Crystal & Symmetry & System & Method & Remark & Result & experiment \\
\hline
Co$_{2}$GeSi & P2$_{1}$, #4 & [010]–[001] shear strain: +0.75% & MACE-MPA-0 (machine-learned potential) & - & strain energy 0.225 meV per atom; shear stress 0.830 GPa & - \\
Mo$_{4}$SSe$_{7}$ & Cm, #8 & - & GFN1-xTB (tight binding) & doubtful: it relaxed to a cell whose proportions differ from the given one's by over 8% & theoretical direct band gap 1.088 eV & - \\
CdHg$_{4}$S$_{5}$ & R3m, #160 & - & Stillinger-Weber (force field) & - & bulk modulus B 67 GPa & - \\
CuVP$_{2}$S$_{6}$ & C2, #5 & - & LDA & - & DOS near E$_{F}$ (about ±0.2 eV) 0.471 states/eV per atom; spin polarisation near the Fermi level 99.10 %; largest on-site spin moment 2.172 μB & - \\
NiWO4 & Cmmm & spins alternating (001) planes & rev-vdW-DF2 & - & mass per unit volume 8.033 g/cm3; nearest-neighbor distance averaged over all atoms 1.936 Å & - \\
NaLiAl$_{2}$O$_{4}$ & Pc, #7 & - & PBE & - & lattice parameter a 5.084 Å; unit cell dimension b 6.808 Å; c lattice constant 5.405 Å; mass per unit volume 2.625 g/cm3; nearest-neighbor distance averaged over all atoms 1.858 Å; conventional unit-cell parameter β 90.31 degrees & - \\
PbGe$_{4}$Se$_{3}$Te$_{2}$ & R3m, #160 & +1.2% equibiaxial strain in (0001) & PBEsol & - & average volume per atom 25.1 Å^3/atom & - \\
TaNb2VN4 & R3m & - & SCAN & - & DOS near E$_{F}$ (about ±0.2 eV) 0.587 states/eV per atom & - \\
Ru$_{2}$IrNi & P2/m, #10 & - & PBEsol & - & lattice parameter a 4.517 Å; unit cell dimension b 2.654 Å; c lattice constant 4.563 Å; mass per unit volume 14.55 g/cm3; nearest-neighbor distance averaged over all atoms 2.619 Å; conventional unit-cell parameter β 109.1 degrees & - \\
Rb6MnFeO5 & Cm & - & PBE+U & - & ΔE$_{f}$ -1.46 eV atom⁻¹ & - \\
chalcopyrite copper aluminum sulfide & - & - & PBEsol & - & average volume per atom 18.1 Å^3/atom & volume = 18.38 Å³/atom (diffraction) \\
WReS$_{2}$Se$_{2}$ & P-6m2, #187 & +1.5% equibiaxial strain in (0001) & r²SCAN+D3(BJ) & - & average volume per atom 19.1 Å^3/atom & - \\
ruthenium metal & - & - & GFN1-xTB (tight binding) & - & average volume per atom 14.1 Å^3/atom & volume = 13.57 Å³/atom (diffraction) \\
HfNbN$_{2}$ & P-6m2, #187 & at a pressure of 10 GPa & PBEsol & - & DOS near E$_{F}$ (about ±0.2 eV) 0.322 states/eV per atom; mean Fermi velocity ⟨v$_{F}$⟩ 4.879 10⁵ m/s & - \\
Ti$_{2}$NbVSi$_{4}$ & Pmmm, #47 & - & PBE & - & theoretical energy band gap 0.00 eV & - \\
PtPd$_{3}$Ni$_{2}$Si$_{3}$ & Amm2, #38 & -1% strain applied along the [001] axis & PET-OMAD-S (machine-learned potential) & - & strain energy 0.660 meV per atom; uniaxial tensile stress (negative in compression) -1.638 GPa & - \\